DFT results

Compound & Symmetry & System & Theory & Remark & Result & expt. \\
\hline
Co3Ni & I4/mmm & - & r2SCAN+rVV10 & - & density of states within about 0.4 eV of the Fermi level 0.815 states/eV per atom; spin polarisation near the Fermi level -68.01 %; largest spin moment on one atom 1.978 μB & - \\
Ta$_5$CN$_4$ & P-6m2 & neutral vacancy on the C sublattice (VC), supercell size: 40 atoms & TPSS & - & density of states within about 0.4 eV of the Fermi level 0.249 states/eV per atom & - \\
BaPdGe & P2$_1$3 & (001)-oriented surface, slab thickness = 10.1 Å & WC & - & density of states within about 0.2 eV of the Fermi level 0.625 states/eV per atom & - \\
monoclinic ZnAs$_2$ & - & - & AM05 & - & theoretical widest gap near the Fermi level 0.281 eV; theoretical gap between filled and empty levels 0.281 eV & band gap = 1.05 eV (a direct gap, at an unstated temperature, from exciton absorption spectra) \\
NaPSe$_3$ & P-1 & (100)-oriented surface, slab thickness = 5.9 Å & SG4 & - & electron affinity 3.91 eV & - \\
Mg$_5$Rh$_2$Pt & Pbam & Co-for-Pt substitution (CoPt), 1 in every 4 substituted & vdW-DF-cx & doubtful: it includes the strain energy of another functional's geometry & substitution energy 2.31 eV & - \\
CrAuF$_6$ & R-3 & - & PBEsol+SOC & doubtful: the moment doesn't fit the electron count, so bands are partly filled on this k-mesh & largest spin moment on one atom 2.191 μB; largest orbital moment on one atom, in size 0.355 μB & - \\
Au$_{14}$AgAl & P4/mmm & neutral antisite Al on the Au sublattice (AlAu) (site 3 of 5), 32-atom simulation cell, with respect to the elemental phases & r2SCAN & - & formation energy -0.70 eV & - \\